First-principles data

KHgCl3 (space group Pm-3m), at 0.5 GPa; DFT-r2SCAN; N(E) within ~0.2 eV of EF: 0.036 states/eV per atom
Al4CuRh (space group No. 123); DFT-PBEsol; N(E) within ~0.2 eV of EF: 0.452 states/eV per atom
Cu2Sr2SiGe (space group No. 25), -1% (001) biaxial strain; DFT-PBE; N(E) within ~0.2 eV of EF: 0.591 states/eV per atom
SrCu2N2 (space group P2/m), +0.75% biaxial strain in the (010) plane; DFT-PBEsol; N(E) within ~0.2 eV of EF: 0.689 states/eV per atom; strain energy Es: 0.791 meV atom⁻¹; ⟨σ∥⟩ (tension positive): 1.407 GPa
TiGeSi (space group No. 15), +0.8% (001) biaxial strain; DFT-PBE; N(E) within ~0.2 eV of EF: 0.358 states/eV per atom
B2 ZnNi; DFT-PBEsol; N(E) within ~0.2 eV of EF: 0.575 states/eV per atom; ⟨vF⟩: 4.550 10⁵ m/s
InCu3 (space group No. 221); DFT-r2SCAN; N(E) within ~0.2 eV of EF: 0.274 states/eV per atom; ⟨vF⟩: 12.22 10⁵ m/s
Hf3TaC4 (space group Pm-3m); DFT-PBEsol; N(E) within ~0.2 eV of EF: 0.181 states/eV per atom; GH: 208.1 GPa; Hill Young's modulus EH: 500.1 GPa; elastic constant C11: 596.8 GPa; elastic constant C12: 120.8 GPa; elastic constant C44: 190.2 GPa
bcc Fe (space group No. 229); DFT (LDA); N(E) within ~0.2 eV of EF: 1.016 states/eV per atom; ⟨vF⟩: 4.110 10⁵ m/s; spin polarisation in the vicinity of the Fermi level: 38.09 %; largest atomic spin magnetic moment: 2.053 μ_B [measured: ordered moment 2.2 μB (for Fe, neutron scattering)]
In (space group No. 221); DFT-PBEsol; N(E) within ~0.2 eV of EF: 0.531 states/eV per atom
InTa2C (space group No. 194); DFT-PBE; N(E) within ~0.2 eV of EF: 0.424 states/eV per atom
Pt, at 6 GPa; revPBE; N(E) within ~0.2 eV of EF: 1.762 states/eV per atom; ⟨vF⟩: 4.365 10⁵ m/s
rhombohedral double perovskite IrLaBa2O6, +2.4% (0001) biaxial strain; rSCAN; N(E) within ~0.2 eV of EF: 0.276 states/eV per atom; spin polarisation in the vicinity of the Fermi level: -99.97 %; largest atomic spin magnetic moment: 1.209 μ_B
Cu2La (space group No. 191); DFT-PBEsol; N(E) within ~0.2 eV of EF: 0.585 states/eV per atom; ⟨vF⟩: 5.485 10⁵ m/s
Sn4Ge3 (space group No. 12), +2.4% (010) biaxial strain; DFT-PBE; N(E) within ~0.2 eV of EF: 0.510 states/eV per atom; ⟨σ∥⟩ (tension positive): 0.456 GPa
NbCrCN (space group P3m1), +2% biaxial strain in the (11-20) plane; DFT-r2SCAN; N(E) within ~0.2 eV of EF: 0.157 states/eV per atom; strain energy Es: 16.04 meV atom⁻¹; ⟨σ∥⟩ (tension positive): 13.23 GPa
MoGeC2 (space group No. 156), +3% uniaxial deformation along [0001]; DFT-r2SCAN; N(E) within ~0.2 eV of EF: 0.428 states/eV per atom
CoAl2Ru (space group No. 225), at 15 GPa; DFT-r2SCAN; N(E) within ~0.2 eV of EF: 0.342 states/eV per atom; ⟨vF⟩: 6.555 10⁵ m/s
Ti2CaPAs (space group No. 156), at 4 GPa; DFT-PBE; N(E) within ~0.2 eV of EF: 1.293 states/eV per atom
TaTiSr2O6 (space group No. 123); DFT-PBE; N(E) within ~0.2 eV of EF: 0.221 states/eV per atom
SnZrSe4 (space group No. 115), at 2 GPa; DFT-PBE; N(E) within ~0.2 eV of EF: 0.202 states/eV per atom
WVS2Te2 (space group P3m1); DFT (LDA); N(E) within ~0.2 eV of EF: 0.444 states/eV per atom; spin polarisation in the vicinity of the Fermi level: -31.66 %; largest atomic spin magnetic moment: 0.496 μ_B
Ni3PdCo2 (space group No. 156), -4.5% (0001) biaxial strain; revTPSS; N(E) within ~0.2 eV of EF: 1.041 states/eV per atom; spin polarisation in the vicinity of the Fermi level: -69.77 %; largest atomic spin magnetic moment: 1.746 μ_B
CrZrHfN3 (space group No. 156); DFT-PBE; N(E) within ~0.2 eV of EF: 0.328 states/eV per atom; spin polarisation in the vicinity of the Fermi level: -5.62 %; largest atomic spin magnetic moment: 2.033 μ_B